Formula; Space group; Functional; Bulk modulus [GPa]; lab value
rock-salt niobium carbide; Fm-3m; MS2; 319; bulk modulus 307 GPa (initial value from lattice parameter compression, shock-based marker pressure scale, high-pressure X-ray diffraction)
B2 ZnPd; -; PET-MAD-S 1.6 (machine-learned potential); 133; -
InBSb2; P3m1; PBE; 49; -
MgZnO2; Pmn21; rigid-ion Morse (force field); 136; -
In3As2Sb; I-4m2; r2SCAN; 52; -
MgCu2-type Al2Ca; -; r2SCAN; 60; bulk modulus 47 GPa
ordered Ba0.5Sr0.5NbO3; Fm-3m; r2SCAN; 187; -
ordered In0.75Al0.25As0.75Sb0.25; R3m; PET-OMat-S (machine-learned potential); 47; -
TiCrC; R3m; MACE-MPA-0 (machine-learned potential); 161; -
B2 indium monotelluride; -; r2SCAN; 42; bulk modulus 90.2 GPa (8-coordinate, high-pressure phase)
zinc-blende AlP; F-43m; LDA; 90; bulk modulus 95 GPa
InN; P63/mmc; rev-vdW-DF2; 148; InN (P63mc): bulk modulus 126 GPa (powder)
SrAl3Ga; Cmmm; PET-OMat-S (machine-learned potential); 53; -
Fe2Mn; C2/m; MEAM (force field); 147; -
SnSiGe2; P-4m2; r2SCAN; 68; -
Zr2LaNaO6; Cmmm; PBE; 145; -
ordered Ga0.5Al0.5As0.5Sb0.5; P3m1; optB88-vdW; 54; -
ordered Sn0.5Ge0.5; P63mc; GFN1-xTB (tight binding); 65; -
ordered In0.2Sc0.8N; I4/m; PET-MAD-S 1.6 (machine-learned potential); 187; -
B2 HfRu; Pm-3m; rSCAN; 212; -
CuZnO2; P3m1; MACE-MPA-0 (machine-learned potential); 127; -
CdZnSe2; P3m1; PBE; 48; -
HgGa2Te4; I-4; PET-OMat-S (machine-learned potential); 26; -
YBaAs; I4/mmm; SevenNet-l3i5 (machine-learned potential); 50; -